BC8 Ge / DFT (LDA) / density 5.915 g/cm³ / mean distance to the nearest neighbour 2.436 Å / lattice constant a 6.884 Å / mean distance from the Ge site to its 4 nearest neighbours 2.465 Å [experiment: density 5846 kg/m³ (δ, cubic, metastable, decompressed from high pressure), a = 6.932 Å (BC8, 298 K, metastable, recovered from high pressure, powder X-ray diffraction)]
rhombohedral RbLuS$_{2}$ (space group R$\bar{3}$m, #166) / DFT-PBE / density 5.062 g/cm³ / mean distance to the nearest neighbour 2.877 Å / lattice constant a 4.004 Å / lattice constant c 23.00 Å / mean distance from the Rb site to its 6 nearest neighbours 3.320 Å [experiment: a = 3.991, c = 22.838 Å (293 K, diffraction)]
orthorhombic Rb$_{2}$MnSe$_{2}$ (space group Ibam, #72) / DFT-PBE / density 3.718 g/cm³ / mean distance to the nearest neighbour 2.952 Å / lattice constant a 7.370 Å / lattice constant b 13.89 Å / lattice constant c 6.699 Å / mean distance from the Se site to its 2 nearest neighbours 2.576 Å [experiment: a = 7.352, b = 13.711, c = 6.574 Å (diffraction, on the paper's own axes)]
orthorhombic Ba$_{2}$Si (space group Pnma, #62) / DFT-PBEsol / density 4.540 g/cm³ / mean distance to the nearest neighbour 3.289 Å / lattice constant a 8.345 Å / lattice constant b 5.300 Å / lattice constant c 10.02 Å / mean distance from the Ba site to its first shell of neighbours 3.392 Å [experiment: a = 8.43, b = 5.4, c = 9.88 Å (diffraction, on the paper's own axes)]
monoclinic ScLuO$_{3}$ (space group C2/m, #12) / DFT-PBE / density 7.170 g/cm³ / mean distance to the nearest neighbour 2.138 Å / lattice constant a 12.84 Å / lattice constant b 3.296 Å / lattice constant c 6.422 Å / β of the conventional cell 114.1 °
fluorite-type CoSi$_{2}$ (space group Fm$\bar{3}$m, #225), biaxial ε$_{∥}$ = -4.5%, (001) plane / DFT-PBEsol / density 5.215 g/cm³ / mean distance to the nearest neighbour 2.289 Å / shortest distance from Co to its first shell of neighbours 2.289 Å / longest distance from Co to its first shell of neighbours 2.289 Å / strain normal to the (001) plane 6.389 % [experiment: unstrained CoSi2 (cubic, Fm-3m): density 4.9 g/cm³ (298 K)]
WS3 (space group P4/nmm), at 4 GPa / DFT-PBEsol / density 4.861 g/cm³ / mean distance to the nearest neighbour 2.233 Å / shortest distance from W to another atom 2.175 Å
ZrTiC2 (space group Pmmn) / DFT-PBE / density 5.809 g/cm³ / mean distance to the nearest neighbour 2.221 Å / lattice constant a 3.202 Å / lattice constant b 4.554 Å / lattice constant c 6.396 Å / mean distance from the C site to its 9 nearest neighbours 2.554 Å
tetragonal PtGa$_{2}$ (space group I4/mcm, #140) / DFT-PBE / density 10.88 g/cm³ / mean distance to the nearest neighbour 2.662 Å / lattice constant a 6.141 Å / mean distance from the Pt site to its 10 nearest neighbours 2.698 Å
cubic HfO2 (space group Fm-3m) / DFT-r2SCAN / density 10.96 g/cm³ / mean distance to the nearest neighbour 2.180 Å / lattice constant a 5.034 Å / mean distance from the Hf site to its 8 nearest neighbours 2.180 Å [experiment: density 10.3 g/cm³ (fluorite, high-temperature phase), a = 5.12 Å (fluorite)]
face-centered cubic Pt, biaxial ε$_{∥}$ = +1.6%, (001) plane / DFT-PBEsol / density 21.35 g/cm³ / mean distance to the nearest neighbour 2.762 Å / shortest distance from Pt to its first shell of neighbours 2.762 Å / longest distance from Pt to its first shell of neighbours 2.815 Å / strain normal to the (001) plane -2.260 % [experiment: unstrained Pt (fc cubic, Fm-3m): density 21.5 g/cm³ (293 K)]
rhombohedral PbZnSeTe (space group R3m, #160) / DFT-PBE / density 5.886 g/cm³ / mean distance to the nearest neighbour 2.720 Å / lattice constant a 4.206 Å / lattice constant c 26.47 Å / mean distance from the Pb site to its 4 nearest neighbours 3.152 Å
tetragonal SnTi$_{3}$Se$_{8}$ (space group P$\bar{4}$, #81) / DFT-PBEsol / density 4.500 g/cm³ / mean distance to the nearest neighbour 2.403 Å / lattice constant a 5.663 Å / lattice constant c 10.29 Å / mean distance from the Ti site to its 4 nearest neighbours 2.390 Å
orthorhombic In$_{2}$SeS (space group Pnma, #62) / r2SCAN+D3(BJ) / density 5.015 g/cm³ / mean distance to the nearest neighbour 2.556 Å / lattice constant a 16.75 Å / lattice constant b 3.944 Å / lattice constant c 6.829 Å
trigonal SrGeP$_{2}$ (space group P3m1, #156) / DFT-PBEsol / density 3.318 g/cm³ / mean distance to the nearest neighbour 2.432 Å / lattice constant a 4.070 Å / lattice constant c 7.752 Å / mean distance from the Sr site to its 4 nearest neighbours 2.866 Å
inverse perovskite Ca$_{3}$SnO / DFT-PBEsol / density 3.890 g/cm³ / mean distance to the nearest neighbour 2.585 Å / lattice constant a 4.774 Å / mean distance from the Ca site to its 2 nearest neighbours 2.387 Å [experiment: a = 4.834 Å (antiperovskite)]
C15 TaV2 (space group Fd-3m), -1.5% biaxial strain in the (001) plane / DFT-PBEsol / density 10.86 g/cm³ / mean distance to the nearest neighbour 2.598 Å / shortest distance from Ta to its first shell of neighbours 2.887 Å / longest distance from Ta to its first shell of neighbours 3.041 Å / strain normal to the (001) plane 1.910 %
MgBa2Ca2Pd3O8 (space group P4/mmm) / DFT-PBEsol / density 5.504 g/cm³ / mean distance to the nearest neighbour 2.129 Å / lattice constant a 3.954 Å / lattice constant c 15.95 Å / mean distance from the Mg site to its 2 nearest neighbours 1.845 Å
rhombohedral Ag$_{3}$BiO$_{3}$ (space group R3c, #161) / DFT-PBEsol / density 8.483 g/cm³ / mean distance to the nearest neighbour 2.095 Å / lattice constant a 9.219 Å / lattice constant c 9.265 Å / mean distance from the Bi site to its 3 nearest neighbours 2.130 Å
orthorhombic Bi$_{2}$Se$_{3}$ (space group Immm, #71) / PBE+D3(BJ) / density 8.040 g/cm³ / mean distance to the nearest neighbour 2.939 Å / lattice constant a 4.000 Å / lattice constant b 5.962 Å / lattice constant c 22.69 Å / shortest distance from Bi to another atom 2.884 Å [experiment: Bi2Se3 (hexagonal, R-3m): density 7.5 g/cm³ (298 K)]
Ba2FeSnO6 (space group Pmmm, orthorhombic) / DFT-PBEsol / density 6.881 g/cm³ / mean distance to the nearest neighbour 2.116 Å / lattice constant a 4.045 Å / lattice constant b 7.979 Å / lattice constant c 8.152 Å / shortest distance from Sn to another atom 2.023 Å
hexagonal LaPd$_{2}$Al$_{3}$ (space group P6/mmm, #191) / DFT-PBEsol / density 6.577 g/cm³ / mean distance to the nearest neighbour 2.721 Å / lattice constant a 5.469 Å / lattice constant c 4.217 Å / mean distance from the Al site to its 8 nearest neighbours 2.684 Å [experiment: a = 5.508, c = 4.227 Å (diffraction)]
Mg5Zn3Se8 (space group R3m) / DFT-PBEsol / density 5.048 g/cm³ / mean distance to the nearest neighbour 2.681 Å / lattice constant a 3.808 Å / lattice constant c 74.59 Å / mean distance from the Se site to its 6 nearest neighbours 2.693 Å
hexagonal AlB$_{5}$As$_{6}$ (space group P$\bar{6}$m2, #187) / PBE+D3(BJ) / density 3.768 g/cm³ / mean distance to the nearest neighbour 2.035 Å / lattice constant a 3.525 Å / lattice constant c 21.73 Å / mean distance from the As site to its 3 nearest neighbours 2.035 Å
orthorhombic BaSnS$_{3}$ (space group Imma, #74) / DFT-PBE / density 4.485 g/cm³ / mean distance to the nearest neighbour 2.701 Å / lattice constant a 7.071 Å / lattice constant b 10.08 Å / lattice constant c 7.317 Å / mean distance from the S site to its 2 nearest neighbours 2.595 Å [experiment: BaSnS3 (monoclinic): density 4.14 g/cm³ (experimental)]
trigonal Sn$_{3}$C (space group P$\bar{3}$m1, #164) / DFT (LDA) / density 6.677 g/cm³ / mean distance to the nearest neighbour 2.522 Å / lattice constant a 3.540 Å / lattice constant c 16.87 Å / mean distance from the Sn site to its first shell of neighbours 3.035 Å
rock-salt ZrB (space group Fm$\bar{3}$m, #225) / DFT-PBE / density 5.742 g/cm³ / mean distance to the nearest neighbour 2.453 Å / lattice constant a 4.905 Å / mean distance from the B site to its 6 nearest neighbours 2.453 Å [experiment: density 6.7 g/cm³ (NaCl type, from X-rays), a = 4.65 Å (face-centered cubic, X-ray diffraction)]
Cr3Si-type Nb$_{3}$Al / DFT-PBEsol / density 7.480 g/cm³ / mean distance to the nearest neighbour 2.645 Å / lattice constant a 5.139 Å / mean distance from the Nb site to its 14 nearest neighbours 2.986 Å [experiment: density 7.272 g/cm³ (X-ray), a = 5.182 Å (polycrystal, X-ray diffraction)]
tetragonal CsPtGe$_{3}$ (space group I4mm, #107) / DFT-PBEsol / density 8.175 g/cm³ / mean distance to the nearest neighbour 2.746 Å / lattice constant a 4.584 Å / lattice constant c 10.55 Å / mean distance from the Cs site to its 17 nearest neighbours 3.516 Å
MgZnSSe (space group P3m1) / DFT-PBEsol / density 3.703 g/cm³ / mean distance to the nearest neighbour 2.412 Å / lattice constant a 3.995 Å / lattice constant c 13.02 Å / mean distance from the Mg site to its 4 nearest neighbours 2.458 Å
cubic Sc$_{3}$InN$_{4}$ (space group Pm$\bar{3}$m, #221) / DFT-PBE / density 5.332 g/cm³ / mean distance to the nearest neighbour 2.283 Å / lattice constant a 4.566 Å / mean distance from the Sc site to its 6 nearest neighbours 2.283 Å
tetragonal ScNO$_{4}$ (space group I$\bar{4}$, #82) / DFT-PBEsol / density 3.409 g/cm³ / mean distance to the nearest neighbour 1.497 Å / lattice constant a 5.176 Å / mean distance from the Sc site to its 4 nearest neighbours 2.119 Å